With BLYP, we obtain for B19 TiPt (uniaxially strained by +4.5% along [001]) a mean atomic volume of 16.8 Å^3/atom. In the lab, unstrained TiPt (Pm-3m) shows a volume of 16.26 Å³/atom (diffraction). With r2SCAN+D3(BJ)-ATM, we obtain for O6 Sr2 Ti1 Zr1 in C2/m (biaxially strained by -0.8% in the (001) plane) a lowest zone-center optical phonon frequency (negative if imaginary) of 68.41 cm^-1, an orientationally averaged electronic relative permittivity εr,∞ of 4.835 and a directionally averaged long-wavelength refractive index of 2.199. Calculations on scheelite-type zirconium orthogermanate (biaxially strained by +1.5% in the (001) plane) with DFT-r2SCAN yield a mean atomic volume of 10.7 Å^3/atom. Experimentally, unstrained ZrGeO4 (I41/a) has a volume of 10.41 Å³/atom (diffraction). Calculations on LaLuCu2O2Se2 in P4mm with r2SCAN+D4 yield an εs of 19.9. Calculations on CuCd2InS4 in I-42m with SevenNet-0 (machine-learned potential) yield a shear modulus (VRH average) of 16.87 GPa, a Young's modulus E in the Hill approximation of 45.80 GPa, an elastic constant C11 of 65.05 GPa, an elastic constant C12 of 46.76 GPa, an elastic constant C13 of 46.97 GPa and an elastic constant C33 of 70.19 GPa. With BEEF-vdW, we obtain for Mg2 Pd1 in I4/mmm a density of states N(E) averaged over approximately EF ± 0.2 eV of 0.377 states/eV per atom and a Fermi-surface average of vF of 8.872 10⁵ m/s. With DFT-PBEsol, we obtain for As1 Bi1 Sr4 in Cmcm (remark: without LO-TO splitting) a highest-frequency Γ mode without LO–TO splitting of 158 cm^-1. With DFT-HSE06, we obtain for Al4 La1 Nb2 in I4/mmm an elastic constant C33 of 197.4 GPa, an elastic constant C44 of 64.22 GPa, a Poisson's ratio (Hill) of 0.235, a polycrystalline longitudinal sound velocity of 6.263 km s⁻¹, a polycrystalline transverse sound velocity of 3.688 km s⁻¹ and a Debye temperature ΘD from the average sound velocity of 452.9 K. With PET-OMat-S (machine-learned potential), we obtain for Ag2 In2 S1 Se3 in Pm (uniaxially strained by +2% along [010]) a lowest zone-center optical phonon frequency (negative if imaginary) of 21.66 cm^-1. Calculations on Au1 Fr1 S1 in Cmcm with PET-MAD-S 1.6 (machine-learned potential) yield a mean atomic volume of 35.9 Å^3/atom. Calculations on Al3 As6 Ga1 In3 Sb1 in Cm with DFT-r2SCAN yield a mean interatomic distance between gallium and its 4 nearest neighbouring atoms of 2.527 Å and a mean interatomic distance between aluminum and its 4 nearest neighbouring atoms of 2.487 Å. Calculations on Al1 W3 in Pm-3n with PET-OMAD-S (machine-learned potential) yield a formation energy from the elements of -0.03 eV per atom. Calculations on Pb2 Si3 Sn3 in Amm2 (at p = 3 GPa) with DFT-r2SCAN yield a distance from Sn to its farthest first-shell neighbor of 2.859 Å and a (V − V0)/V0 of -5.332 %. With DFT-HSE06, we obtain for N1 Os2 in P63/mmc a formation energy from the elements of 0.89 eV per atom. Calculations on Ni1 Sc2 Si2 Zn1 in Pmm2 with DFT-r2SCAN yield a mean atomic volume of 15.8 Å^3/atom. With MS2, we obtain for MgSeO in P213 (remark: doubtful: it includes the strain energy of another functional's geometry) a formation energy from the elements of -1.44 eV per atom. With DFT-PBEsol, we obtain for chalcopyrite beryllium silicon nitride in I-42d an elastic constant C33 of 402.4 GPa, an elastic constant C44 of 241.1 GPa, a Poisson's ratio (Hill) of 0.197, a polycrystalline longitudinal sound velocity of 11.96 km s⁻¹, a polycrystalline transverse sound velocity of 7.348 km s⁻¹ and a Debye temperature ΘD from the average sound velocity of 1191 K. Calculations on Al1 As2 Y1 in P3m1 with DFT (LDA) (remark: doubtful: it includes the strain energy of another functional's geometry) yield a formation energy from the elements of -0.59 eV per atom. With DFT-r2SCAN, we obtain for Au1 Cd2 Ga1 O4 in I-42m a mean atomic volume of 14.9 Å^3/atom. With DFT-r2SCAN, we obtain for Bi4 K1 Rb3 Sr4 in I4mm (biaxially strained by +3.6% in the (001) plane) an elastic strain energy of 7.460 meV atom⁻¹ and a ⟨σ∥⟩ (tension positive) of 0.652 GPa. Calculations on Cu1 Pt7 in Fm-3m with DFT-PBEsol yield a resistivity ρ at 300 K of 8.3 micro-ohm cm. Calculations on Cs2 I5 S1 Ta1 in I4mm with DFT-HSE06 yield a calculated energy band gap of 1.94 eV. Calculations on ZrTiTe4 in C2/m (at 3 GPa) with r2SCAN+D3(BJ) yield a lowest zone-center optical phonon frequency (negative if imaginary) of 73.25 cm^-1. Calculations on Ge3 Li3 Lu2 Pt3 Sc1 in Imm2 with DFT-r2SCAN (remark: without LO-TO splitting) yield a highest-frequency Γ mode without LO–TO splitting of 381 cm^-1. Calculations on Br2 Ca1 Cl2 Sr1 in P-1 with DFT-HSE06 (remark: doubtful: it includes the strain energy of another functional's geometry) yield a formation energy referenced to the P21/m phases of SrClBr and CaClBr of 3.696 meV atom⁻¹. Calculations on C4 Si3 Ti1 in Amm2 (uniaxially strained by +0.75% along [010]) with DFT-r2SCAN yield a cell parameter a of 3.132 Å, a unit cell dimension b of 6.362 Å, a c lattice constant of 8.886 Å, a ρ of 3.378 g/cm3, a mean nearest-neighbour distance of 1.906 Å and a minimum first-shell coordination distance d_min of Si of 1.882 Å. With MS-PBEl, we obtain for C1 Si3 in P-4m2 a mean atomic volume of 14.9 Å^3/atom. With MACE-MPA-0 (machine-learned potential), we obtain for In3 Na1 P2 Se2 in P-4m2 an elastic constant C44 of 2.21 GPa, a Poisson's ratio (Hill) of 0.411, a polycrystalline longitudinal sound velocity of 3.380 km s⁻¹, a polycrystalline transverse sound velocity of 1.311 km s⁻¹ and a Debye temperature ΘD from the average sound velocity of 144.1 K. Calculations on Cu2Ga2Se2TeS in C2 with DFT-PBEsol yield a mean atomic volume of 21.8 Å^3/atom. Calculations on Ag1 Ti1 Zr1 in P4/mmm with DFT-PBEsol (remark: without LO-TO splitting) yield a highest-frequency Γ mode without LO–TO splitting of 254 cm^-1. Calculations on platinum in Cmcm with PET-OMAD-S (machine-learned potential) yield a mean atomic volume of 15.1 Å^3/atom. Experimentally, Pt (Fm-3m) has a volume of 15.09 Å³/atom (diffraction). With MACE-MPA-0 (machine-learned potential), we obtain for HfTaIn4 in P4/mmm (+2% biaxial strain in the (001) plane) a mean atomic volume of 23.1 Å^3/atom.